BaRh2Si2 in #14 was studied in r2SCAN, where its net magnetic moment μ equals 0.00 μB per atom. Within r2SCAN, Fe4AlGe in #216 is found to have a ρ of 6.72 g cm⁻³, a decomposition energy ΔEd (compound minus competing phases) of 256 meV/atom, a cohesive energy of the solid of 4.25 eV per atom and a total DOS at the Fermi energy of 0.57 per eV per atom. Within r2SCAN, tribarium tungstate (Ba3WO6) in #225 is found to have a net magnetic moment μ of 0.00 μB per atom. Within r2SCAN+rVV10, CaZrV2O8 in #119 is found to have an elastic shear modulus of 57 GPa and a Young's modulus of 153 GPa. Within r2SCAN, ThRh5P2 in Immm is found to have a net magnetic moment μ of 0.00 μB per atom. PbLa2O2 in #139 was studied in r2SCAN+rVV10, where its incompressibility equals 57 GPa. Within r2SCAN, Y3Cu2Ga9 in #71 is found to have an incompressibility of 88 GPa. Within PBEsol, BaAg2As2 in I4/mmm is found to have an atomic volume of 22.5 Å^3/atom. Experiment gives it a volume of 23.02 Å³/atom (295 K, diffraction). Within Boltzmann equation in the hybrid HSE06, orthorhombic MgSiN2 in Pna21 (temperature: 300, grain: 1000) is found to have an orientationally averaged κph at T = 300 K from the BTE with HSE06 force constants of 58.52 W/m-K, a smallest principal value of the HSE06 BTE lattice thermal conductivity tensor at 300 K of 53.63 W/m-K, a κL anisotropy (max/min) at 300 K from the HSE06 phonon BTE of 1.14, a mean relative phonon linewidth at 300 K (BTE, HSE06) of 0.42 %, an off-diagonal share of the lattice thermal conductivity at 300 K in an HSE06 BTE calculation of 0.54 % and an orientationally averaged lattice thermal conductivity κ_lat with grain-boundary scattering (d = 1000 nm, T = 300 K, HSE06-BTE) of 43.89 W/m-K. In the lab, it shows a thermal conductivity of 21.9 W/(m K) (ceramic). Within r2SCAN+U+rVV10, CaMoO3 in #62 is found to have an atomic volume of 11.9 Å^3/atom. When CaMoO3 (Pnma) is measured, the volume is 11.84 Å³/atom (diffraction). Sc3AsTe in #11 was studied in r2SCAN+rVV10, where its spectral width of the hyperbolic region equals 0.00 eV, its C* equals 7, its lightness index L* equals 65, its CIELAB a* equals 5, its b* equals 5 and its lowest of the three principal plasma energies equals 1.62 eV. ZnGa2SiAs4 in #121 was studied in r2SCAN, where its net magnetic moment μ equals 0.00 μB per atom. Within r2SCAN, Hf2ReZn in #225 is found to have an incompressibility of 170 GPa. The (001) surface of ThCr2Si2-type LaCo2P2 in I4/mmm was studied in r2SCAN, where its work function Φ equals 1.77 eV. Sr2Mg5Ag5 in #47 was studied in r2SCAN, where its ρ equals 4.92 g cm⁻³, its decomposition energy ΔEd (compound minus competing phases) equals 22 meV/atom, its cohesive energy of the solid equals 2.41 eV per atom and its total DOS at the Fermi energy equals 0.48 per eV per atom. Within r2SCAN, Zr2Co3Ge4 in #64 is found to have a spectral width of the hyperbolic region of 0.00 eV, a C* of 2, a lightness index L* of 73, a CIELAB a* of 2, a b* of 0.0 and a lowest of the three principal plasma energies of 1.89 eV. SrMg3SnN4 in #8 was studied in r2SCAN, where its ρ equals 4.38 g cm⁻³, its decomposition energy ΔEd (compound minus competing phases) equals 34 meV/atom and its cohesive energy of the solid equals 4.00 eV per atom. Within r2SCAN+rVV10, Ga5As3Te3 in #8 is found to have a ρ of 5.52 g cm⁻³, a decomposition energy ΔEd (compound minus competing phases) of 23 meV/atom and a cohesive energy of the solid of 3.29 eV per atom. Pb2OSe in #11 was studied in r2SCAN, where its net magnetic moment μ equals 0.00 μB per atom. Within Boltzmann equation in r2SCAN+rVV10, Mg2ScCr3S8 in #166 is found to have a Wigner coherence term as a fraction of the total lattice thermal conductivity at 300 K (r2SCAN, Boltzmann transport) of 1.94 % and a r2SCAN BTE mode-averaged phonon linewidth normalized by frequency at 300 K of 0.67 %. Ba2ZrS4 in #139 was studied in HSE06, where its hole Fermi surface complexity factor (HSE06) equals 3.1, its HSE06 hole effective mass along the lightest direction equals 0.55 mₑ, its maximum effective mass of holes over all directions with the HSE06 hybrid functional equals 1.60 mₑ, its smallest HSE06 direct gap between the top two valence bands near the band edge equals 0.02 eV, its assured hole Fermi surface complexity factor (HSE06) equals 3.0 and its assured valence-band density of states effective mass at the HSE06 level equals 2.03 mₑ. CdInPS in #160 was studied in phonons at Γ and the response to a field (r2SCAN+rVV10), where its total (electronic + ionic) dielectric constant passed to AMSET equals 10.7 and its effective polar phonon energy equals 38 meV. Co3O2(BO3) ludwigite (compare: mixture) was studied in RPBE against the same mixture relaxed again, where its RPBE energy relative to the mixture of competing phases equals 77 meV/atom. Ga4Te in #87 was studied in PBEsol, where its atomic volume equals 20.7 Å^3/atom.